compound  symmetry  case  experimental value  method  remark  result
Hf5CAs4  R-3m  -  -  MACE-MPA-0 (machine-learned potential)  -  formation energy per atom -0.89 eV/atom
AsP  -  2D form, -0.75% in-plane biaxial strain  -  DFT (PBEsol)  -  electron affinity χ 4.01 eV
TiZrS4  P-3m1  -  -  PBE+D3(BJ)  -  K0 41 GPa
TaSbO5  I4mm  -  -  r²SCAN+rVV10  doubtful  effective mass of electrons 1.12 m_e
AlCd3  P4/mmm  -  -  DFT (PBE)  -  volume per atom 21.5 Å^3/atom
Sn2Hg3MgSe8  C2  -  -  DFT (PBE)  -  density ρ 5.946 g/cm3; mean distance to the closest neighbouring atom 2.618 angstrom; lattice parameter along the a axis 8.395 angstrom; cell length b 11.84 angstrom; c lattice constant 8.400 angstrom; β angle of the conventional unit cell 90.00 °
HfTiO4  Pc  -2.4% biaxial strain in the (001) plane, other dimensions held  -  DFT (PBEsol)  -  strain-induced change in total energy 20.06 meV/atom; average in-plane stress (σxx + σyy)/2 (tensile > 0) -13.00 GPa
Pt4GeSi3  R3  on the lattice of Co4GeSi3  -  SevenNet-l3i5 (machine-learned potential)  without LO-TO splitting  highest-frequency Γ mode without LO–TO splitting 464 1/cm
TiZrC2  R-3m  -  -  SevenNet-l3i5 (machine-learned potential)  -  volume per atom 11.7 Å^3/atom
Mo3NbSe8  P-6m2  with the lattice vectors of NbMo3S8  -  rev-vdW-DF2  -  calculated electronic band gap 0.00 eV
2H delafossite AlCuO2  -  ε_biax = -3.6% in the (0001) plane, all other strains zero  -  DFT (PBE)  -  strain-induced change in total energy 32.33 meV/atom; average in-plane stress (σxx + σyy)/2 (tensile > 0) -15.23 GPa
cubic perovskite SnMgO3  -  -  -  HSE06@PBE  -  calculated lowest direct bandgap 3.724 eV
NiAl7  I4/mmm  -  -  r2SCAN meta-GGA  without LO-TO splitting  highest-frequency Γ mode without LO–TO splitting 378 1/cm
TaAs2  I4/mmm  -  -  rev-vdW-DF2  -  volume per atom 17.0 Å^3/atom
Y2MnFeO6  P21/c  -  -  PBE+U  -  net magnetization 0.10 μ_B/atom
CuAgS  Cmcm  uniaxial [100] strain of -2.4%  unstrained CuAgS (room-temperature orthorhombic (beta), Cmc21): band gap = 0.9 eV (optical diffuse reflectance)  HSEsol  -  calculated lowest direct bandgap 0.762 eV